ordered MgGe₀.₅Si₀.₅O₃ in Cc (+2.4% uniaxial strain along [010]) was studied in HSE06@PBE, where its computed minimum direct band gap equals 5.623 eV.

Ag₂TaSbO₆ in R-3 was studied in HSE06@PBE, where its computed minimum direct band gap equals 3.447 eV.

Within GGA-PBEsol, RbTlPtI₆ in F-43m (on the lattice of RbKPtI6) is found to have a computed minimum direct band gap of 0.219 eV.

Within HSE06@PBE, SnGeSi2O8 in P3 (+1.6% biaxial strain in the (0001) plane) is found to have a computed minimum direct band gap of 5.383 eV.

Within HSE06@PBE, Ge2N2O in Cmc21 (+1.2% uniaxial strain along [001]) is found to have a computed minimum direct band gap of 4.049 eV.

Experimentally, PbBr2 (Pnma) has a band gap of 4.1 eV (8 K, two-photon excitation spectroscopy). Within PBE0@PBE, PbBr₂ in P4₂/mnm is found to have a computed minimum direct band gap of 4.041 eV.

Within PBE+D3(BJ), Hg₂ZnS₃ in C2 is found to have a computed minimum direct band gap of 1.399 eV.

SnCdSeTe in Pmn21 was studied in DFT-LDA, where its computed minimum direct band gap equals 0.758 eV.

When unstrained GaS (P63/mmc) is measured, the smallest direct gap is 3.05 eV. GaS in P-6m2 (-1.5% biaxial strain in the (0001) plane) was studied in PBE0, where its computed minimum direct band gap equals 3.594 eV.

PbSi₉ in I-4 (+3.6% shear strain between [110] and [001]) was studied in HSE06@PBE, where its computed minimum direct band gap equals 1.508 eV.

Within r²SCAN, ordered Cs₀.₅Rb₀.₅MgCl₃ in P-6m2 (-3% biaxial strain in the (0001) plane) is found to have a computed minimum direct band gap of 5.934 eV.

Within GGA-PBEsol, ScInSi2O7 in C2 (-2% biaxial strain in the (001) plane) is found to have a computed minimum direct band gap of 3.729 eV.

In experiments on SiC (3C, F-43m), the smallest direct gap is 6.0 eV (298 K). Within GFN1-xTB (tight binding), SiC in P6₃/mmc is found to have a computed minimum direct band gap of 2.190 eV.

Measurements on unstrained SiO2 (P42/mnm) find an optical gap of 8.75 eV (single crystal, 290 K, optical absorption threshold). alpha-quartz SiO₂ (-1.5% biaxial strain in the (0001) plane) was studied in PBE+D3(BJ), where its computed minimum direct band gap equals 6.170 eV.

Within LAK, Pb₆SeTe₅ in P-3m1 (-2% uniaxial strain along [11-20]) is found to have a computed minimum direct band gap of 1.135 eV.

KLaSn₂O₆ in P4/mmm was studied in vdW-DF, where its computed minimum direct band gap equals 2.236 eV.